Crystal & Symmetry & System & Functional & Remark & Result & observed \\
\hline
tetragonal CuNaS & No. 129 & - & HSE06 & - & net magnetization 0.00 μB/atom & - \\
monoclinic SrGeRuO$_5$ & No. 15 & - & r2SCAN & - & net magnetization 0.00 μB/atom & - \\
NdN & Fm-3m & - & PBE & - & bulk modulus B$_0$ 138 GPa & bulk modulus = 146 GPa (high-pressure powder X-ray diffraction) \\
monoclinic TiHf$_2$O$_6$ & No. 14 & - & HSE06 & - & calculated E$_g$ (direct) 4.98 eV; calculated electronic band gap E$_g$ with SOC included 4.93 eV; ΔE vs. competing phases 25 meV per atom & - \\
cryolite-type sodium hexafluoromanganate(III) & - & - & r2SCAN+U & the magnetic order is undecided & highest magnetic moment on any atom 3.30 μ_B & - \\
tetragonal Ru$_2$LaSi$_2$ & No. 139 & - & r2SCAN & - & net magnetization 0.00 μB/atom & - \\
zircon-type ScPO4 & I41/amd & - & r2SCAN & - & net magnetization 0.00 μB/atom & - \\
orthorhombic Bi$_3$RbO$_4$Br$_2$ & No. 38 & - & r2SCANh & - & ΔE$_f$ -1.40 eV per atom & - \\
Cu2Mn3O8 & C2/m & compare: mixture & PBE against the same mixture & - & PBE energy relative to the mixture of competing phases 15 meV per atom & - \\
orthorhombic CoLaH$_5$ & No. 71 & - & r2SCAN & - & highest magnetic moment on any atom 0.63 μ_B; magnetisation μ$_{0M}$ 0.00 T; FM stabilisation energy against the most favourable competing order -136 meV per magnetic atom & - \\
CrHfF6 & I4/mmm & - & r2SCAN & - & net magnetization 0.00 μB/atom & - \\
hexagonal TlAs$_4$O$_6$Br & No. 191 & - & rev-vdW-DF2 & - & ΔE$_f$ -1.20 eV per atom & - \\
trigonal Gd$_2$Cs$_3$Cl$_9$ & No. 164 & - & r2SCAN+rVV10 & - & theoretical density 3.81 g cm⁻³; ΔE vs. competing phases 17 meV per atom; crystal binding energy relative to isolated atoms 4.20 eV per atom & - \\
cubic CrScF$_6$ & No. 225 & - & r2SCAN & - & average volume per atom 15.0 Å^3/atom & - \\
GeV2O4 & Fd-3m & - & r2SCAN+U & - & theoretical density 5.29 g cm⁻³; ΔE vs. competing phases 71 meV per atom & - \\
orthorhombic Sc$_2$Se$_2$S & No. 47 & - & HSE06 & - & calculated bandgap 1.72 eV & - \\